Computed values

| Crystal | Space group | System | measured | Theory | Remark | Result |
|---|---|---|---|---|---|---|
| TlHgCsCl₆ | P312 | uniaxial [112̄0] strain of +1% | - | PBEsol | - | calculated smallest direct gap 2.072 eV |
| Pd₄CaO₈ | R3̄m | using the BaPd₄O₈ cell parameters | - | PBEsol | - | calculated band gap 0.00 eV |
| ZnCdTe₂ | P4̄m2 | [110] axis strained by +3%, remaining dimensions unchanged | - | GLLB-SC | - | mean electron mass 0.08 m_e |
| PtCsFrH₂ | I4mm | - | - | PET-MAD-S 1.6+D3(BJ) (machine-learned potential) | - | volume 26.6 Å³/atom |
| RhCo2Ir2Al5 | P4/mmm | on the lattice of RhCo2Ni2Al5 | - | r2SCAN | - | transverse speed of sound in a polycrystal 3.840 km/s; elastic Debye temperature 557.6 K |
| yavapaiite-type SrGeP₂O₈ | C2/m | +2.4% biaxial (001) strain at constant perpendicular cell length | - | r2SCAN | - | onset of strong absorption (10 per μm) 5.921 eV; reflectance at 589 nm 6.545 %; refractive index at 589 nm 1.688; extinction coefficient at 589 nm 0.000; refractive index at 193 nm 1.956; extinction coefficient at 193 nm 0.196 |
| GaFe₄Ti₃ | P4/mmm | biaxially strained by +1.5% in the (001) plane | - | TM | - | calculated band gap 0.00 eV |
| MnFeGe2 | P4/mmm | P4/mmm order with 67% unlike pairs | - | BEEF-vdW | - | net moment 0.17 μB/atom |
| V2MoWS8 | Pmm2 | on the lattice of Ta2MoWS8 | - | r2SCAN+D3(BJ) | - | mean distance to the nearest neighbour 2.381 Å; mean distance from the V site to its 6 nearest neighbours 2.374 Å |
| Au₃PtKC₆N₆ | P312 | - | - | PBEsol | doubtful: a missing or small moment may come from starting with too little spin, or none | density of states within about 0.4 eV of the Fermi level 0.334 states/eV per atom |
| ZnMg₄SeTe₄ | Cm | biaxially strained by +1.5% in the (001) plane | - | HSE06 | - | calculated smallest direct gap 2.834 eV; hole mass (harmonic mean over directions) 0.427 m_e; energy relative to the unstrained cell 2.418 meV/atom; mean in-plane stress, positive in tension 0.821 GPa |
| Y₂OIBr | C2/m | - | - | r2SCAN+D3(BJ) | - | lattice constant a 20.64 Å; lattice constant b 3.956 Å; lattice constant c 6.733 Å; density 4.851 g/cm³; mean distance to the nearest neighbour 2.531 Å; β of the conventional cell 93.92 ° |
| GeSi₅ | P3̄m1 | [0001] axis strained by +2%, remaining dimensions unchanged | - | GFN1-xTB (tight binding) | - | mean electron mass 0.34 m_e |
| BaLaMn2S5 | P4/mmm | -1.5% biaxial strain in the (001) plane | - | PBEsol | - | net moment 0.92 μB/atom |
| SnAu₂P₂ | P3̄m1 | - | - | HSE06 | doubtful: it includes the strain energy of another functional's geometry | energy of formation 0.21 eV/atom |
| V4IrNi3 | R-3m | at 6 GPa | - | r2SCAN | doubtful | volume 12.2 Å³/atom |
| Ga₂Ni₄GdLa | P6̄m2 | - | - | PBEsol+U | - | density of states within about 0.2 eV of the Fermi level 0.636 states/eV per atom; spin polarisation near the Fermi level 4.32 %; largest spin moment on one atom 6.922 μB |
| tetragonal SiS2 | I-42d | at 1.5 GPa | SiS2 (I-42d) at ambient pressure: volume = 21.34 Å³/atom (diffraction) | rSCAN | - | volume 21.2 Å³/atom |
| In₂PSb | P4̄m2 | at a pressure of 1.5 GPa | - | r2SCAN | - | volume 23.7 Å³/atom |
| Bi₂PbGa | Fm3̄m | - | - | r2SCAN | - | volume 28.8 Å³/atom |
| GaIn₅As₃Sb₃ | Pmm2 | biaxially strained by +0.75% in the (100) plane | - | mBEEF | - | reflectance at 589 nm 39.72 %; refractive index at 589 nm 3.888; refractive index at 193 nm 0.919; extinction coefficient at 193 nm 2.171 |
| FeS | P6₃/mmc | - | FeS (P-62c): volume = 15.08 Å³/atom (294 K, diffraction) | MS-PBEl | - | volume 12.5 Å³/atom |
| C10H12N2O8Se2 | P-1 | on the lattice of C10H12N2O8S2 | - | r2SCAN+D3(BJ) | doubtful | mean electron mass 3.24 m_e |
| wolframite-type TaGaO₄ | P2/c | biaxially strained by -1% in the (010) plane | - | HSE06 | - | longest distance from O to its first shell of neighbours 2.118 Å; strain normal to the (010) plane 0.961 % |
| AuCuK₂Cl₆ | I4/mmm | - | - | PBEsol | - | volume 25.0 Å³/atom |
| pyrite-type PdSe₂ | - | uniaxial [010] strain of +1% | unstrained PdSe2 (distorted pyrite-type orthorhombic, Pbca): density = 6.77 g/cm³ | PBEsol | - | density 7.524 g/cm³; mean distance to the nearest neighbour 2.485 Å; shortest distance from Pd to its first shell of neighbours 2.563 Å; longest distance from Pd to its first shell of neighbours 2.591 Å; mean transverse strain -0.407 % |
| Al₄Co₅Si | P4/mmm | - | - | PBEsol | without LO-TO splitting | top optical phonon 413 cm-1 |
| Cu₂NaKRb₂P₂ | Pm | - | - | PET-OMat-S (machine-learned potential) | - | bulk modulus 22 GPa |
| C₆H₁₆Al₂Cl₄N₂ | P1̄ | at a pressure of 1.5 GPa | - | rVV10 | - | mean electron mass 0.92 m_e |
| C6H14F2N2O10Sn2 | P-1 | at 1 GPa | - | sX-LDA | - | calculated smallest direct gap 3.611 eV; hole mass (harmonic mean over directions) 2.395 m_e |
| CoAl | Pnma | using the TiCo cell parameters | - | BEEF-vdW | - | density of states within about 0.2 eV of the Fermi level 1.065 states/eV per atom |
| PbGe₇SeTe₇ | Cm | - | - | r2SCAN | - | lattice constant a 15.13 Å; lattice constant b 4.202 Å; lattice constant c 14.58 Å; density 6.115 g/cm³; mean distance to the nearest neighbour 2.781 Å; β of the conventional cell 98.72 ° |